First-principles data

Formula & Symmetry & Case & lab value & Functional & Remark & Result \\
\hline
Ga3YN4 & P-43m & neutral Ga-on-Y antisite, 32-atom cell, from the pure elements & - & RPBE & doubtful: it includes the strain energy of another functional's geometry & E$_{form}$ 0.5 eV \\
YCoGa$_5$ & P4/mmm & neutral Co vacancy defect, 28-atom cell, from the pure elements & - & PET-OMat-S (machine-learned potential) & - & E$_{form}$ 1.6 eV \\
ordered Si$_{0.5}$Ge$_{0.25}$Sn$_{0.25}$ & P3m1 & substitutional Bi impurity at the Sn site (next to 3 Ge and 1 Si), 25% Bi & - & r2SCAN meta-GGA & - & cell length a 4.076 angstrom; c-axis lattice parameter 13.78 angstrom; mean distance between the dopant and its 4 nearest neighbours 2.760 angstrom; relative variation of the volume per atom 2.460 % \\
Ga$_6$P$_5$As & Pmm2 & neutral As-on-P antisite defect (site 3 of 3), 24-atom cell & - & MS2 & - & calculated largest energy gap near the Fermi level 1.764 eV; calculated occupied-unoccupied gap 1.764 eV \\
TaS$_2$ & R$\bar{3}$m & nanosheet, 2 layers & TaS2 (P63/mmc): work function 5.6 eV & r²SCAN+D3(BJ) & - & work function φ 5.1 eV \\
ordered GeS$_{0.5}$Se$_{0.5}$ & Pm & nanosheet, 2 layers & - & rev-vdW-DF2 & - & mean nearest-neighbour distance 2.479 angstrom; thickness between the outermost atoms 8.133 angstrom; mean layer spacing 5.431 angstrom \\
YSc2AlN4 & P2/m & Si substituting for Al, 1 in 4 & - & DFT-LDA & - & energy of substitution 1.9 eV \\
ScTaAl$_2$Si$_2$ & C2 & - & - & GGA-PBEsol & - & density of states within about 0.4 eV of the Fermi energy 0.668 states/eV per atom \\
ordered Hg$_{0.5}$Zn$_{0.5}$O (11$\bar{2}$0) & P3m1 & 3.4 Å film & - & GGA-PBE & - & valence band maximum below the vacuum level 6.0 eV \\
MgMnO3 & R-3 & - & ordered moment 2.527 μB (for Mn, 3 K, powder neutron diffraction) & GGA-PBEsol & - & maximum local spin moment 2.650 Bohr magnetons \\
ordered Hf$_{0.125}$Zr$_{0.875}$N & C2/m & - & - & r2SCAN meta-GGA & - & average bond length from N to its 6 closest atoms 2.290 angstrom \\
ordered Ta$_{0.5}$Nb$_{0.5}$W$_6$ & Cmmm & - & - & GFN1-xTB (tight binding) & - & isotropic aggregate V$_S$ 2.801 km/s; Θ$_D$ (elastic) 362.7 K \\
wurtzite AlSb (11$\bar{2}$0) & P6$_3$mc & 4.4 Å film & - & GGA-PBE & - & mean nearest-neighbour distance 2.645 angstrom; slab thickness between the outermost nuclei 2.733 angstrom; minimum atomic pair distance r$_{min}$ 2.645 angstrom \\
BaPbTi$_2$O$_6$ & I4mm & substitutional Zr impurity at the Ti site, 1 in 6 & - & GGA-PBEsol & - & cell length a 5.613 angstrom; c-axis lattice parameter 8.233 angstrom; mean distance between the dopant and its 5 nearest neighbours 2.052 angstrom; relative variation of the volume per atom 2.235 % \\
Li$_2$O (110) & Fm$\bar{3}$m & 14.7 Å film & - & HSE06@PBE & - & CBM depth below vacuum 1.3 eV \\
ordered W$_{0.5}$Mo$_{0.5}$Si$_2$ & Cmmm & - & - & GGA-PBE & - & density of states within about 0.4 eV of the Fermi energy 0.112 states/eV per atom \\
ordered SrTi$_{0.5}$Hf$_{0.5}$O$_3$ & I4/m & - & - & r2SCAN meta-GGA & doubtful: it includes the strain energy of another functional's geometry & ΔH$_f$ -3.6 eV per atom \\
InGaNAs (11$\bar{2}$0) & R3m & 5.6 Å film & - & DFT-LDA & - & CBM depth below vacuum 5.0 eV \\
LaPt$_2$GeSi (100) & P4/nmm & 6.5 Å film & - & GGA-PBE & - & γ$_{surf}$ 1.2 J/m2 \\
RbKTc2O8 & I-4 & - & - & GGA-PBEsol & doubtful & harmonic average of the effective mass of holes over crystal directions 5.442 m0 \\
sillimanite (Al2SiO5) & Pnma & - & formation enthalpy -2589.1 kJ/mol (sillimanite, 298 K) & DFT-LDA & doubtful: it includes the strain energy of another functional's geometry & ΔH$_f$ -3.3 eV per atom \\
ZrMoS$_4$ & P$\bar{6}$m2 & neutral Zr-on-Mo antisite defect, 24-atom cell & - & PBE+D3(BJ) & - & average displacement of first-nearest-neighbor atoms away from the defect site 0.089 angstrom; greatest distance moved by any host atom 0.095 angstrom \\
TiAlO3 & R-3 & - & - & GGA-PBE & - & average volume per atom 10 Å3/atom \\
MgHgGeSe4 & C2 & - & - & GGA-PBE & - & ΔH$_{mix}$ relative to Hg$_2$GeSe$_4$ (I$\bar{4}$) and Mg$_2$GeSe$_4$ (I$\bar{4}$) -0.613 meV per atom \\